DFT results

Ge7Se6Te (#12), 1.5 GPa; WC; calculated bandgap energy 0.00 eV
Ta3Co2Cu (#123); DFT-LDA; calculated bandgap energy 0.00 eV
MgSnBr6 (#149); PBE0; calculated bandgap energy 2.37 eV
BaMg2AsBi (Cm), Cm order with 61% unlike pairs; r2SCAN meta-GGA; calculated bandgap energy 1.18 eV
Fe2Co3Sn (#164), in the unit cell of Fe2Co3Ga; r2SCAN meta-GGA; calculated bandgap energy 0.00 eV
CoNi4 (#139); DFT (PBEsol); calculated bandgap energy 0.00 eV
LaMn3O4 (#223); HSE06 hybrid DFT; calculated bandgap energy 0.00 eV
ordered HfPtS1.5Se2.5 (#156), uniaxial strain ε = +2% along [1-100]; HSE06+D3; calculated bandgap energy 0.78 eV
Zr4MnPd3 (#123); HISS; calculated bandgap energy 0.00 eV
PbSnO3 (#148); HSE06 hybrid DFT (remark: doubtful: it relaxed to a cell whose proportions differ from the given one's by over 8%); calculated bandgap energy 4.50 eV; vs measured: PbSnO3 (Fd-3m): band gap 2.8 eV (powder, UV-vis diffuse reflectance)
Ti4FeAl5 (#123); HSE06 hybrid DFT; calculated bandgap energy 0.00 eV
GdOH (R-3m); HSE06 hybrid DFT; calculated bandgap energy 3.63 eV
zinc-blende CdS; GW (G0W0@PBE); calculated bandgap energy 1.98 eV; vs measured: band gap 2.4 eV (zincblende, 300 K, direct)
ordered Cs0.5Li0.5Ag2Bi (#156); HSE06 hybrid DFT; calculated bandgap energy 0.00 eV
Na2AuCoO4 (#6), ε_biax = +1% in the (100) plane; HSE06 hybrid DFT; calculated bandgap energy 3.58 eV
Mn2Ga5 (#127), 12 GPa; revTPSS; calculated bandgap energy 0.00 eV
HP2-SiS2 (#14); WC; calculated bandgap energy 2.71 eV
SnPtO4 (#65), ε_biax = +0.75% in the (100) plane; HSE06 hybrid DFT; calculated bandgap energy 1.44 eV
IrIn2BiO8 (#65), ε_biax = -0.8% in the (001) plane; BEEF-vdW; calculated bandgap energy 0.00 eV
Ba2BiTaO6 (R-3); HSE12 (remark: doubtful: the cell's symmetry or starting geometry may have kept it from a lower structure); calculated bandgap energy 3.93 eV; vs measured: Ba2BiTaO6 (R-3): band gap 3.2 eV (film, 40 nm, optical absorption)
CaNbO2 (#166); HSE06 hybrid DFT; calculated bandgap energy 0.00 eV
L12 Cu3Ag; WC; calculated bandgap energy 0.00 eV
La3In2Ga (#164), +1.6% (11-20) biaxial strain, out-of-plane dimension fixed; mBEEF; calculated bandgap energy 0.00 eV
PbSnMgTe3 (#44); HSE06 hybrid DFT; calculated bandgap energy 0.36 eV